Q: What does SG4 give for intermetallic In8SnPb [No. 12]?
A: The volume is 26.0 Å³ per atom.

Task: estimate the GGA-PBEsol result for the titanium gallium nitride Ti2GaN [No. 160].
Answer: volume 12.7 Å³ per atom

Q: What does GGA-PBEsol give for the cobalt aluminum gallium silicide Co2Al2GaSi [No. 74]?
A: The volume is 13.4 Å³ per atom.

Q: What does r²SCAN give for Ti4MoWAl6 [C2/m]?
A: The volume is 15.6 Å³ per atom.

Q: What does rev-vdW-DF2 give for AlBN2 [No. 8] (P = 1.5 GPa)?
A: The volume is 9.0 Å³ per atom.

Q: What does LDA give for chalcopyrite magnesium silicon phosphide?
A: The volume is 20.3 Å³ per atom.
Experimentally, MgSiP2 (I-42d) has a volume of 20.65 Å³/atom (diffraction).

Task: estimate the SevenNet-l3i5 (machine-learned potential) result for hafnium germanate [No. 88].
Answer: volume 10.6 Å³ per atom
As measured, it has a volume of 10.34 Å³/atom (diffraction).

Task: estimate the PET-OMat-S (machine-learned potential) result for intermetallic Nb3MoRu2 [No. 65].
Answer: volume 16.3 Å³ per atom